Computed values

KAu3GeS4 (space group C2/c) by r2SCAN -> net magnetic moment μ 0.00 Bohr magnetons per atom
rhombohedral dysprosium sesquioxide (space group R-3c) by r2SCAN -> mean atomic volume 14.5 Å³ per atom [lab value: Dy2O3 (Ia-3): volume = 15.01 Å³/atom (diffraction)]
hexagonal dipotassium monoxide (space group P63/mmc) by HSE06 -> theoretical band gap 3.70 eV
trigonal LuSiBr6 (space group P-31m) by r2SCAN+rVV10 -> net magnetic moment μ 0.00 Bohr magnetons per atom
monoclinic Ho2Mn2Fe2Si2CN (space group C2/m) by r2SCAN -> calculated density 7.74 g/cm3, ΔE vs. competing phases 73 meV atom⁻¹, DOS(E_F) 0.35 per eV per atom
trigonal Mg2Fe2O5 (space group P-3m1) by r2SCAN -> net magnetic moment μ 0.00 Bohr magnetons per atom
GaHfN2 (space group C2/m) by r2SCAN -> net magnetic moment μ 0.00 Bohr magnetons per atom
trigonal ZrTi3Mn6Co2 (space group P3m1), (10-11)-oriented surface by r2SCAN -> specific surface energy 2.14 J m-2
monoclinic LaNb2O6 (space group C2/m) by r2SCAN -> shear modulus G 61 GPa, Young's modulus of elasticity 159 GPa
orthorhombic CsNdHgTe3 (space group Cmcm) by r2SCAN+rVV10 (remark: 4f moments left out) -> net magnetic moment μ 0.00 Bohr magnetons per atom
monoclinic Pr2Cd3Sb4 (space group Pc) by r2SCAN+rVV10 -> formation enthalpy -0.67 eV/atom
NbO2 (space group P42/n) by r2SCANh -> net magnetic moment μ 0.00 Bohr magnetons per atom
orthorhombic Sr2YbH2Cl2F2 (space group Cmce) by r2SCAN -> mean atomic volume 17.6 Å³ per atom
tetragonal Zn4MoN4 (space group I-4) by r2SCAN -> calculated density 6.22 g/cm3, ΔE vs. competing phases 85 meV atom⁻¹, cohesive energy E_c 3.64 eV/atom
InTeSe2 (space group P42212) by r2SCAN+rVV10 -> formation enthalpy -0.30 eV/atom
monoclinic NaAsSe2 (space group Pc) by r2SCAN+rVV10 -> net magnetic moment μ 0.00 Bohr magnetons per atom
CuCoO2 (space group C2/m) by r2SCAN+U -> calculated density 6.46 g/cm3
monoclinic MgTaO (space group Cm) by r2SCAN -> mean atomic volume 12.3 Å³ per atom
ThCr2Si2-type SrCo2P2 by r2SCAN -> shear modulus G 52 GPa, Young's modulus of elasticity 131 GPa
monoclinic Sn2GeO4 (space group P21) by r2SCAN+rVV10 -> calculated density 5.91 g/cm3, ΔE vs. competing phases 63 meV atom⁻¹, cohesive energy E_c 4.81 eV/atom
Fr4Sr3CaBi4 (space group P4/nmm), (108) surface by r2SCAN+rVV10 -> specific surface energy 0.38 J m-2
tetragonal Bi2CuCoO6 (space group I4/m) by r2SCAN+U+rVV10 -> net magnetic moment μ 0.20 Bohr magnetons per atom
trigonal Si3S7 (space group P-3m1) by r2SCAN+rVV10 -> net magnetic moment μ 0.00 Bohr magnetons per atom
orthorhombic ordered Cs0.75Li0.25Ge (space group Pnma) by r2SCAN -> calculated density 4.06 g/cm3, ΔE vs. competing phases -7 meV atom⁻¹, cohesive energy E_c 2.73 eV/atom
trigonal Al3B7O12N2 (space group P3m1) by r2SCAN -> bulk modulus K 256 GPa
CsClO4 (space group P4/n) by r2SCAN -> mean atomic volume 18.2 Å³ per atom [lab value: CsClO4 (F-43m): volume = 21.01 Å³/atom (diffraction)]
hexagonal Y3VC2N2 (space group P63/mmc) by r2SCAN -> site magnetic moment (max.) 0.46 Bohr magnetons, magnetisation μ_0M 0.00 T, magnitude of the spin polarization at the Fermi level 0.00 %, energy of the lowest non-ferromagnetic order relative to the ferromagnetic state -18 meV per magnetic atom
trigonal Hf2CO2 (space group P-3m1) by r2SCAN+rVV10 -> calculated density 11.58 g/cm3, ΔE vs. competing phases 105 meV atom⁻¹, cohesive energy E_c 8.02 eV/atom, DOS(E_F) 0.05 per eV per atom
monoclinic Mn2Hf(CN2)N2 (space group P2/c) by r2SCAN -> calculated density 6.57 g/cm3, ΔE vs. competing phases 72 meV atom⁻¹, cohesive energy E_c 5.74 eV/atom
rhombohedral Sc3N (space group R-3m) by r2SCAN -> shear modulus G 58 GPa, Young's modulus of elasticity 143 GPa
LaMnCo8Si4 (space group I4/mcm), double counting: fixed, bands: pbesol, kelvin: 600 by PBEsol+DMFT at 600 K with a fixed double counting, paramagnetic -> paramagnetic DMFT band gap 0.0 eV, ratio of the DMFT effective mass to the band mass 1.95, coefficient of the T-linear electronic heat capacity per formula unit in DMFT 117.2 mJ/(mol K²), long-lived local magnetic moment (DMFT) 1.53 Bohr magnetons, instantaneous on-site magnetic moment m_inst (DMFT) 2.42 Bohr magnetons
triclinic Zn10Fe3P11S36 (space group P1) by r2SCAN+rVV10 -> net magnetic moment μ 0.05 Bohr magnetons per atom